[OFR2] rhombohedral Au3AgZn4 in R-3m, at a pressure of 5 GPa: density of states within about 0.2 eV of the Fermi energy = 0.235 states/eV per atom
[HSE06 hybrid DFT] tetragonal Ca2AgInTe4 in I-42m: volume per atom = 39.4 Å³ per atom
[HSE06 hybrid DFT] cubic Mn2FeSi in F-43m, at the lattice parameters of Mn2FeGe (remark: doubtful): minimum optical phonon frequency ω_min at the Γ point (imaginary modes negative) = 135.1 cm-1
[DD-PBE0] orthorhombic YAl2GaN4 in Pmm2: computed E_g = 3.28 eV
[r2SCAN meta-GGA] tetragonal ordered Cd0.25Zn0.75Te in P-4m2: computed minimum direct band gap = 1.538 eV
[HSE06 hybrid DFT] rhombohedral TlSe3Cl in R3m: computed E_g = 1.93 eV
[MACE-MPA-0 (machine-learned potential)] tetragonal KNaSe in P4/nmm: elastic tensor component C44 = 10.03 GPa, Poisson's ratio from the Hill-averaged bulk and shear moduli = 0.269, polycrystalline longitudinal sound velocity = 3.643 km/s, shear sound speed (polycrystalline) = 2.047 km/s, θ_D from elastic constants = 219.4 K
[DFT-LDA] rhombohedral PdPbF6 in R-3m: volume per atom = 12.3 Å³ per atom
[DFT (PBEsol)] tetragonal CaMg2Cd2 in I4/mmm: volume per atom = 25.0 Å³ per atom
[DFT (PBEsol)] tetragonal LiBa4AuC2O10 in I-42m: θ_D from elastic constants = 320.7 K
[HSE06 hybrid DFT] Y2In2GaN5 in R-3m: computed E_g = 2.26 eV
[r2SCAN meta-GGA] orthorhombic PtCd2 in Cmcm: ΔH_f = -0.28 eV atom⁻¹
[CHGNet 0.3.0 (machine-learned potential)] tetragonal Si7C in P-4m2, under biaxial strain of -0.5% in the (001) plane (remark: doubtful: it relaxed to a cell whose proportions differ from the given one's by over 8%): energy relative to the unstrained structure = 0.049 meV/atom, avg. in-plane stress (+ = tension) = -0.286 GPa
[HSE06 hybrid DFT] tetragonal AgPd5Al4 in P4/mmm (remark: doubtful: it includes the strain energy of another functional's geometry): ΔH_f = -0.93 eV atom⁻¹
[vdW-DF2] monoclinic BaSr2La3N3O3 in Cm: ΔH_f = -2.47 eV atom⁻¹
[r2SCAN meta-GGA] tetragonal Nb3IrPd2 in P4/mmm (remark: without LO-TO splitting): maximum zone-center phonon frequency (no LO-TO splitting) = 226 cm-1
[DFT (PBEsol)] tetragonal CaTaO3 in P4/mbm: θ_D from elastic constants = 474.9 K
[DFT-LDA] orthorhombic Pt4AgTiCu4 in Pmmm, under biaxial strain of -3% in the (100) plane: density of states within about 0.2 eV of the Fermi energy = 0.453 states/eV per atom
[HSE06 hybrid DFT] tetragonal TiNiCuSi2 in I-4m2, at the lattice parameters of ZrNiCuSi2: minimum optical phonon frequency ω_min at the Γ point (imaginary modes negative) = 143.5 cm-1
[HSE06 hybrid DFT] tetragonal FeCoSi4 in I422: volume per atom = 11.7 Å³ per atom
[AM05] monoclinic ZnCd5S4Se2 in Cm: hole effective mass (harmonic mean over directions) = 0.321 mₑ
[DFT (PBEsol)] InGaTe2 in Pmn21: VRH shear modulus G = 19.96 GPa, E_Hill = 49.90 GPa, Poisson's ratio from the Hill-averaged bulk and shear moduli = 0.250, polycrystalline longitudinal sound velocity = 3.032 km/s, shear sound speed (polycrystalline) = 1.751 km/s, θ_D from elastic constants = 190.5 K
[EAM (force field)] orthorhombic Pt5Cu in Amm2: volume per atom = 14.4 Å³ per atom
[DFT (PBEsol)] orthorhombic GaAl2P3 in Imm2, uniaxially strained by +1% along [100]: computed minimum direct band gap = 1.810 eV
[HSE03] tetragonal La3ZnN in P4/mmm: density of states within about 0.4 eV of the Fermi energy = 0.751 states/eV per atom
[r²SCAN+D3(BJ)-ATM+SOC] monoclinic Ca4LaB3O10 in Cm, at a pressure of 5 GPa: computed E_g = 5.18 eV
[r²SCAN+SOC] rhombohedral KPrS2 in R-3m: computed E_g = 0.60 eV
[GAM] A15 V3Sn: density of states within about 0.2 eV of the Fermi energy = 1.614 states/eV per atom
[revTPSS] B2 RuGa: volume per atom = 13.4 Å³ per atom [experiment: volume 13.64 Å³/atom (diffraction)]
[N12-SX] orthorhombic K2AuAs in Cmcm: computed minimum direct band gap = 1.540 eV
[DFT (PBEsol)] rhombohedral Pb6CdSTe6 in R3m (remark: without LO-TO splitting): maximum zone-center phonon frequency (no LO-TO splitting) = 186 cm-1
[HSE06 hybrid DFT] tetragonal Zr2RuZn in P4/mmm: computed E_g = 0.00 eV